| Crystal | Space group | System | Method | Remark | Result | experiment |
|---|---|---|---|---|---|---|
| LaY2Ni9 | C2/m | - | GGA-PBEsol | - | N(E) within ~0.4 eV of EF 0.992 states/eV per atom | - |
| SrCa₈Mg₄ intermetallic | C2/m, #12 | Ta incorporated on the Ca sublattice (14-fold site), 1/16 substitution | GGA-PBEsol | - | substitution energy 3.59 eV | - |
| MgZn2WN4 | I-42m | (100) surface, 9.4 Å film | N12 | - | E_vac − E_CBM 5.12 eV | - |
| Hf₃P (hafnium phosphide) | Cmcm, #63 | (010) surface, 15.4 Å thick film | r2SCAN+SOC | - | work function φ 4.02 eV | - |
| TiGe₂ (titanium germanide) | Pnma, #62 | - | BEEF-vdW | - | N(E) within ~0.4 eV of EF 0.372 states/eV per atom | - |
| CaMgZnGe2 | F222 | - | r2SCAN meta-GGA | - | N(E) within ~0.4 eV of EF 0.302 states/eV per atom | - |
| Sc₄RuZnGa₂ intermetallic | R3̄m, #166 | (101̄0) surface, 6.7 Å thick film | HSE06 hybrid DFT | - | calculated E_gap 0.00 eV | - |
| NiSnSb (nickel tin antimonide) | R3̄m, #166 | (0001) surface, 21.1 Å thick film | r2SCAN meta-GGA | - | N(E) within ~0.2 eV of EF 0.506 states/eV per atom | - |
| Pt₄NiCuAl₉ intermetallic | Cm, #8 | neutral vacancy on the Pt sublattice (site 1 of 4), 45-atom cell, μi = μi(pure element) | AM05 | doubtful: it includes the strain energy of another functional's geometry | E_form 1.99 eV | - |
| Nb₄SnC₂S | P6̄m2, #187 | (112̄0) surface, 4.9 Å thick film | GGA-PBEsol | - | N(E) within ~0.2 eV of EF 0.571 states/eV per atom | - |
| TiO2-II | Pbcn | Cu substituting for Ti, 1 in 8 | PBE0 | - | calculated largest gap near EF 2.114 eV; calculated ε(lowest unoccupied) − ε(highest occupied) 1.431 eV; total spin magnetic moment of the cell 1 μ_B; largest on-site spin moment 0.495 μ_B | TiO2 (Pbcn): optical gap = 3.18 eV (nanostructure, roughly, taken as an indirect gap, at an unstated temperature, by EELS and diffuse reflectance, on a nanocrystalline powder) |
| TiSe | P-6m2 | (11-20) surface, 11.8 Å film | GGA-PBEsol | - | work function φ 3.74 eV | - |
| BaPdP | P-6m2 | neutral Ba interstitial, 24-atom cell | rev-vdW-DF2 | doubtful | N(E) within ~0.4 eV of EF 0.314 states/eV per atom | - |
| TiBr2 | - | sheet | GGA-PBEsol | - | unit-cell edge length a 3.362 angstrom; unit-cell edge length b 6.093 angstrom; vertical height h between the lowest and highest atoms 3.747 angstrom | - |
| In3GaSe4 | R3m | neutral Ga vacancy, 32-atom cell | DFT-LDA | doubtful: the moment doesn't fit the electron count, so bands are partly filled on this k-mesh | total spin magnetic moment of the cell 0.587 μ_B; largest on-site spin moment 0.093 μ_B | - |
| Cr | Im-3m | - | r2SCAN+rVV10 | - | N(E) within ~0.2 eV of EF 0.599 states/eV per atom; Fermi velocity averaged over the Fermi surface 5.658 10⁵ m/s | - |